compound & space group & system & theory & remark & result & measured \\
\hline
SnAuLu & F-43m, no. 216 & under uniaxial strain of +1.6% in the [001] direction & PBE+D3(BJ) & - & DOS within ~0.2 eV of E$_F$ 0.080 states/eV per atom & - \\
ZrPdS4 & P2/m & - & rVV10 & - & wavenumber of the lowest-lying optical phonon at the Brillouin zone centre (negative if imaginary) -81.20 1/cm & - \\
Ge2C3 & R3m & -2.25% biaxial strain in the (0001) plane & rev-vdW-DF2 & - & DOS within ~0.2 eV of E$_F$ 0.119 states/eV per atom; E(ε) − E(0) 14.71 meV atom⁻¹; avg. in-plane stress (+ = tension) -9.548 GPa & - \\
InRbCs$_2$F$_6$ & Fm-3m, no. 225 & - & HSE06@PBE & - & calculated minimum vertical band gap 7.614 eV & - \\
cubic lanthanum ferrite & - & - & DFT (PBE) & - & magnetic moment 0.6 μ_B/atom & LaFeO3 (orthorhombic perovskite, Pnma): saturation moment per atom = 0.0088 μB (single crystal, in a saturating field, weak ferromagnetic moment of canted antiferromagnet, bulk) \\
gray selenium (Se) & - & under uniaxial strain of +2% in the [0001] direction & optB88-vdW & - & hole effective mass (harmonic mean over directions) 0.246 m₀; E(ε) − E(0) 1.946 meV atom⁻¹; uniaxial stress (+ tensile, − compressive) 1.213 GPa & unstrained Se (trigonal, P3121): hole mass = 1.4 m_e (density-of-states) \\
FeSi-type cobalt monosilicide & - & - & GFN1-xTB (tight binding) & - & B$_0$ 194 GPa & bulk modulus = 207 GPa \\
ordered Hg$_{0.5}$Zn$_{0.5}$S$_{0.75}$Te$_{0.25}$ & P3m1, no. 156 & - & PET-OMat-S (machine-learned potential) & - & formation energy -0.4 eV/atom & - \\
ordered Mg$_{0.5}$Zn$_{0.5}$SnO$_3$ & R3, no. 146 & under biaxial strain of -1.2% in the (0001) plane & rigid-ion Morse (force field) & - & E(ε) − E(0) 3.592 meV atom⁻¹; avg. in-plane stress (+ = tension) -4.288 GPa & - \\
Sn$_2$NiLi$_2$ & I4$_1$/amd, no. 141 & - & DFT (PBE) & - & largest local spin magnetic moment μ$_{spin}$ 0.000 μ_B & - \\
fluorite titanium dioxide & Fm-3m, no. 225 & - & DFT (r2SCAN) & - & hole effective mass (harmonic mean over directions) 0.571 m₀ & TiO2 (anatase, I41/amd): hole mass = 0.8 m_e (298 K) \\
cubic perovskite barium ruthenate & - & - & DFT (PBE) & - & DOS within ~0.2 eV of E$_F$ 0.440 states/eV per atom; degree of spin polarisation around E$_F$ -6.64 %; Hill shear modulus 83.72 GPa; isotropic Young's modulus in the Voigt–Reuss–Hill (VRH) scheme 211.3 GPa; elastic constant C$_{11}$ 256.4 GPa; elastic constant C$_{12}$ 93.81 GPa & - \\
Mo$_6$WNb & Pmmm, no. 47 & - & DFT (PBE) & - & DOS within ~0.2 eV of E$_F$ 0.515 states/eV per atom & - \\
InB2As3 & P-3m1 & at 4.5 GPa & PBE+D3(BJ) & - & lattice parameter along the a axis 3.328 angstrom; c lattice constant 20.21 angstrom; ρ 6.190 g/cm^3; average nearest-neighbor distance 2.108 angstrom; d$_{avg}$ (In site to first-shell neighbours) 2.357 angstrom & - \\
ordered Hf$_{0.75}$Ti$_{0.25}$N & C2/m, no. 12 & under biaxial strain of +0.75% in the (010) plane & PET-OMat-S (machine-learned potential) & - & volume per atom 11 Å³/atom & - \\
Ga2S2Se & P-3m1 & - & rVV10 & - & volume per atom 23 Å³/atom & - \\
CuMg$_4$O$_5$ & I4/mmm, no. 139 & under biaxial strain of +2% in the (001) plane & DFT-LDA & - & volume per atom 9 Å³/atom & - \\
Ge2Sb2Te5 & Cm & - & revTPSS & doubtful: it includes the strain energy of another functional's geometry & formation energy -0.1 eV/atom & Ge2Sb2Te5 (layered tetradymite-like, P-3m1): formation enthalpy = -96.16 kJ/mol, or -0.1107 eV/atom (298 K, silver-saturated, extrapolated from 455-505 K, EMF of galvanic cells) \\
Al$_2$LuScO$_6$ & P-3m1, no. 164 & at 5 GPa & SCAN & - & calculated band gap 4.9 eV & - \\
ordered CdS$_{0.2}$Se$_{0.6}$Te$_{0.2}$ & Imm2, no. 44 & - & DFT (PBE) & - & formation energy -0.6 eV/atom & - \\
SnPbSTe & Pmm2, no. 25 & under biaxial strain of +1% in the (001) plane & DFT-LDA & - & longest S bond length in the first coordination shell 3.072 angstrom; strain perpendicular to the (001) plane -0.821 % & - \\
Sn$_3$TiS$_4$Se$_4$ & Cm, no. 8 & - & hybrid DFT (HSE06) & - & calculated minimum vertical band gap 0.866 eV & - \\
Ge3N4 & I-43d & - & DFT (PBEsol) & - & volume per atom 11 Å³/atom & - \\
half-Heusler ZrNiSn & F-43m & +2% biaxial strain in the (001) plane & DFT (PBEsol) & - & volume per atom 19 Å³/atom & unstrained ZrNiSn (F-43m): volume = 19.04 Å³/atom (diffraction) \\
Mn2VPb2O8 & P21/m & - & PBE+U & - & magnetic moment 0.5 μ_B/atom & - \\
SnCs$_2$ICl$_5$ & I4mm, no. 107 & under biaxial strain of -1.5% in the (100) plane & PET-MAD-S 1.6 (machine-learned potential) & - & E(ε) − E(0) 1.113 meV atom⁻¹; avg. in-plane stress (+ = tension) -0.345 GPa & - \\
MgAs$_2$O$_6$ & Cmmm, no. 65 & - & DFT (r2SCAN) & doubtful: it includes the strain energy of another functional's geometry & total-energy difference E − E(ordered P42/mnm) 39.17 meV atom⁻¹ & - \\
BaB2SnO6 & R-3 & - & PW91 & - & calculated band gap 3.6 eV & - \\
SnGe$_2$O$_6$ & C2, no. 5 & - & PBE0@PBE & - & calculated band gap 5.1 eV & - \\
Cu2PbSiO6 & R3 & - & DFT (PBEsol) & - & formation energy -1.2 eV/atom & - \\
manganese silicon nitride (MnSiN$_2$) & Pna2$_1$, no. 33 & AFM, alternating (001) planes & vdW-DF-cx & doubtful: it includes the strain energy of another functional's geometry & energy difference ΔE with respect to the ferromagnetically initialised state -231.0 meV per Mn atom & - \\
ordered Zr$_{0.25}$Hf$_{0.75}$S$_2$ & - & isolated sheet & HSE06@PBE & - & ionization energy 7.0 eV & - \\